rhombohedral Sc4PtNi2Ga [R-3m] by DFT-r2SCAN => average volume per atom 17.0 Å³/atom
hexagonal ErCuGe [P63/mmc] by DFT-PBEsol => mean density of states in a window of roughly ±0.2 eV centred on EF 2.506 states/eV per atom, spin polarisation near the Fermi level -88.19 %, largest atomic spin magnetic moment 2.562 μB
L12 titanium trialuminide [Pm-3m], under uniaxial strain of -1% in the [110] direction by DFT-PBEsol => average volume per atom 15.3 Å³/atom
SnSbO4 [I-4m2] by MACE-MPA-0 (machine-learned potential) => min. optical phonon freq. at Γ (imag. as negative) 119.3 cm⁻¹
CdPd2Zn [Fm-3m] by optB88-vdW => min. optical phonon freq. at Γ (imag. as negative) 114.0 cm⁻¹
monoclinic Co3PdNi4 [C2/m], at 5 GPa by DFT-PBEsol => lattice parameter a 7.885 angstrom, lattice constant b 3.475 angstrom, lattice constant c 6.976 angstrom, volumetric mass density 10.02 g/cm³, mean NN distance 2.416 angstrom, distance from cobalt to the closest atom in its first coordination shell 2.394 angstrom
tetragonal Ir3Ni [P4/mmm] by PET-OMat-S (machine-learned potential) => formation enthalpy 0.02 eV atom⁻¹
Cu2CdGeS2Te2 [Ama2] by DFT-r2SCAN => formation enthalpy -0.30 eV atom⁻¹
trigonal Hf3SSe2Te3 [P3m1], (0001) biaxial strain, ε = +0.8% by OFR2 => mean density of states in a window of roughly ±0.2 eV centred on EF 0.181 states/eV per atom
Cr [Fm-3m] by DFT-PBEsol => average volume per atom 11.4 Å³/atom; vs measured: volume 12.46 Å³/atom (diffraction)
tetragonal Cd5Sn3 [P4/mmm] by DFT-PBEsol => average volume per atom 23.3 Å³/atom
tetragonal Cs2GeI4 [I4/mmm] by DFT-r2SCAN => K0 14 GPa
tetragonal ordered Ge0.125Si0.875 [P-4m2] by DFT (LDA) => calculated direct band gap 0.573 eV
Ac2HfN2Te2 [I4/mmm] by SevenNet-0 (machine-learned potential) => average volume per atom 23.3 Å³/atom
C14H12N2O4 [P-1], at 1.5 GPa by r2SCAN+D3(BJ) (remark: doubtful: two programs disagree under rVV10) => hole effective mass (harmonic mean over directions) 2.313 m₀
orthorhombic V5Co [Cmmm], (001) biaxial strain, ε = +1.5% by PET-OMat-S (machine-learned potential) => average volume per atom 12.9 Å³/atom